Simulation summary

crystal & space group & functional & remark & result & expt. \\
\hline
Ta₄WCN₄ & P3m1, #156 & PET-OMat-S (machine-learned potential) & - & elastic stiffness c44 166.9 GPa; isotropic Poisson ratio (VRH) 0.254; speed of sound (longitudinal, polycrystalline) 6.331 km s⁻¹; isotropic aggregate V$_S$ 3.634 km s⁻¹; Debye temperature from elastic constants 541.2 K & - \\
Mg3Ag2S4 & P-43m & PBEsol & - & elastic stiffness c44 18.68 GPa; isotropic Poisson ratio (VRH) 0.367; speed of sound (longitudinal, polycrystalline) 4.787 km s⁻¹; isotropic aggregate V$_S$ 2.193 km s⁻¹; Debye temperature from elastic constants 263.5 K & - \\
YBaCuCrO5 & P4mm & PET-OMat-S (machine-learned potential) & - & elastic stiffness c44 41.42 GPa & - \\
NbCu & P$\bar{6}$m2 & PBE & - & elastic stiffness c44 52.49 GPa & - \\
Mn4GeS8 & F-43m & PET-OMat-S (machine-learned potential) & - & elastic stiffness c44 40.42 GPa; isotropic Poisson ratio (VRH) 0.344; speed of sound (longitudinal, polycrystalline) 6.049 km s⁻¹; isotropic aggregate V$_S$ 2.952 km s⁻¹; Debye temperature from elastic constants 388.7 K & - \\
β-Sn$_3$N$_4$ & - & PBEsol & - & elastic stiffness c44 33.38 GPa; isotropic Poisson ratio (VRH) 0.371; empirical-model Hv 4.851 GPa; speed of sound (longitudinal, polycrystalline) 5.150 km s⁻¹; isotropic aggregate V$_S$ 2.334 km s⁻¹; Debye temperature from elastic constants 307.2 K & Sn3N4 (Fd-3m): nanoindentation hardness 13 GPa (polycrystal, load 0.003 N, nanoindentation) \\
Zn$_4$SeTe$_3$ & R3m & PET-MAD-S 1.6 (machine-learned potential) & - & elastic stiffness c44 22.63 GPa & - \\
Zr$_2$HfS$_6$ & P$\bar{3}$m1 & SevenNet-0 (machine-learned potential) & doubtful: the cell is unstable against strain in DFT & elastic stiffness c44 44.19 GPa; isotropic Poisson ratio (VRH) 0.398; speed of sound (longitudinal, polycrystalline) 5.734 km s⁻¹; isotropic aggregate V$_S$ 2.360 km s⁻¹; Debye temperature from elastic constants 291.1 K & - \\
Cs$_3$NbO$_8$ & I$\bar{4}$2m & MACE-MPA-0 (machine-learned potential) & - & elastic stiffness c44 11.38 GPa; isotropic Poisson ratio (VRH) 0.326; speed of sound (longitudinal, polycrystalline) 3.338 km s⁻¹; isotropic aggregate V$_S$ 1.698 km s⁻¹; Debye temperature from elastic constants 208.7 K & - \\
MgCdPb$_2$O$_6$ & R3 & PET-MAD-S 1.6 (machine-learned potential) & - & elastic stiffness c44 47.97 GPa & - \\
FePtNi & P3m1 & EAM (force field) & - & elastic stiffness c44 44.56 GPa; isotropic Poisson ratio (VRH) 0.372; speed of sound (longitudinal, polycrystalline) 4.067 km s⁻¹; isotropic aggregate V$_S$ 1.836 km s⁻¹; Debye temperature from elastic constants 268.2 K & - \\
Sr2PbTiO6 & P4mm & SevenNet-0 (machine-learned potential) & doubtful: it relaxed to a cell whose proportions differ from the given one's by over 8% & elastic stiffness c44 27.81 GPa & - \\
Cu & Fm-3m & PBE & - & elastic stiffness c44 87.01 GPa & C44 75.4 GPa (cubic, single crystal, 298 K) \\
Pt$_2$Mg$_3$ & P6$_3$/mmc & PET-OMAD-S (machine-learned potential) & - & elastic stiffness c44 26.65 GPa & - \\
B1 HfN & - & PBEsol & - & elastic stiffness c44 126.6 GPa; isotropic Poisson ratio (VRH) 0.254; speed of sound (longitudinal, polycrystalline) 6.087 km s⁻¹; isotropic aggregate V$_S$ 3.498 km s⁻¹; Debye temperature from elastic constants 514.3 K & C44 150 GPa (rock salt), Poisson's ratio 0.25 (cubic), Debye temperature 291 K (NaCl type, 298 K, diffraction, X-ray Debye-Waller factors) \\
LiAlSe₂ & #166 & PET-OMat-S (machine-learned potential) & - & elastic stiffness c44 17.77 GPa; isotropic Poisson ratio (VRH) 0.249; speed of sound (longitudinal, polycrystalline) 4.542 km s⁻¹; isotropic aggregate V$_S$ 2.625 km s⁻¹; Debye temperature from elastic constants 324.7 K & - \\